Computed values

DFT-HSE06 predicts that ordered Ba0.25Ca0.75Te [Cmmm] has a calculated smallest direct gap of 2.279 eV.
GAM predicts that alpha-PbO2 [Pbcn] has an average volume per atom of 14.7 Å3/atom. Experimentally, it has a volume of 13.49 Å³/atom (diffraction).
DFT-PBEsol gives La2ZnSiO6 [R-3] an effective mass of electrons of 1.55 m_e.
r2SCAN+SOC gives Bi3Y4La4Sb [I4mm] a ΔH_f of -0.89 eV per atom.
MACE-MPA-0 (machine-learned potential) gives ordered VGe0.25Sn0.75 [Amm2] a ΔH_f of 0.31 eV per atom.
OFR2 predicts that AlY2Mg [Fm-3m] has a calculated VBM–CBM gap of 0.00 eV.
DFT-r2SCAN gives ordered In0.5Al0.5P0.5As0.5 [P3m1] ([1-100], [0001] shear strain component = +4.5%) a calculated VBM–CBM gap of 1.35 eV.
MACE-MPA-0+D3(BJ) (machine-learned potential) gives ordered Mg0.25Cd0.5Zn0.25Te [Cm] a polycrystalline shear wave velocity of 1.582 km/s and a θ_D from elastic constants of 165.3 K.
DFT-PBEsol gives AuAgCl6 [R-3] (remark: doubtful) an orientationally averaged effective hole mass (harmonic average) of 1.129 m_e.
DFT-r2SCAN predicts that TaRuFe4 [F-43m] (remark: without LO-TO splitting) has an ω_max(Γ) of 443 cm-1.
DFT (LDA) gives Al2CuRh [P4/mmm] a ΔH_f of -0.66 eV per atom.
DFT-HSE06 gives TaNi5 [Cmmm] (-1.5% biaxial strain in the (001) plane) an average volume per atom of 11.3 Å3/atom.
MACE-MPA-0 (machine-learned potential) gives Ag2ZnIn [Cmmm] a ΔH_f of 0.01 eV per atom.
DFT-PBEsol predicts that ScTaO4 [P21/c] has a min. optical phonon freq. at Γ (imag. as negative) of 74.88 cm-1, a mean electronic dielectric constant ε_∞ of 5.349 and a direction-averaged n(0) of 2.313.
PET-OMAD-S (machine-learned potential) gives YInGaAlN4 [Pm] an average volume per atom of 13.5 Å3/atom.
DFT-r2SCAN predicts that Pt4V3Ta [I4/mmm] has a density of states N(E) averaged over approximately E_F ± 0.4 eV of 0.723 states/eV per atom, a frequency of the highest optical mode at Γ in the computed cell of 261.7 cm-1 and an E_mix (ref. VPt and TaPt, both P4/mmm) of 5.693 meV atom⁻¹.
PBEsol+DMFT predicts that NiSrSiN [P4/nmm] has a maximum PM-phase persistent d-shell moment of 0.000 μ_B, a largest instantaneous d-shell magnetic moment of 0.707 μ_B and a quasiparticle mass enhancement of 1.014.
r2SCAN+SOC predicts that ScSrBa2 [P4mm] has an average volume per atom of 49.5 Å3/atom.
HSE06+BSE predicts that Mg3SrO4 [Pm-3m] has an index of refraction n at a wavelength of 589 nm accounting for electron-hole attraction of 1.972.
DFT-r2SCAN gives Hg5Se2Te3 [R3m] (-0.75% uniaxial strain along [1-100]) a mean ε_trans of 0.281 %.
TASK predicts that InLiCs2Cl6 [P-3m1] (uniaxial strain ε = +0.75% along [1-100]) has a calculated smallest direct gap of 5.323 eV.
DFT-PBEsol gives ZrNaAsO5 [C2/c] a G_VRH of 37.89 GPa, a Young's modulus E in the Hill approximation of 95.41 GPa, an isotropic Poisson ratio (VRH) of 0.259, a polycrystalline P-wave velocity of 5.324 km/s and a polycrystalline shear wave velocity of 3.037 km/s.
DFT-PBEsol predicts that Ca2AgAu [Fm-3m] has a density of states N(E) averaged over approximately E_F ± 0.2 eV of 0.691 states/eV per atom, an average Fermi velocity of 6.378 10⁵ m/s, a G_VRH of 21.30 GPa, a Young's modulus E in the Hill approximation of 55.92 GPa, a C11 of 71.07 GPa and a C12 of 39.06 GPa.
DFT-HSE06 predicts that CoFeNbSi [F-43m] has a calculated VBM–CBM gap of 0.00 eV.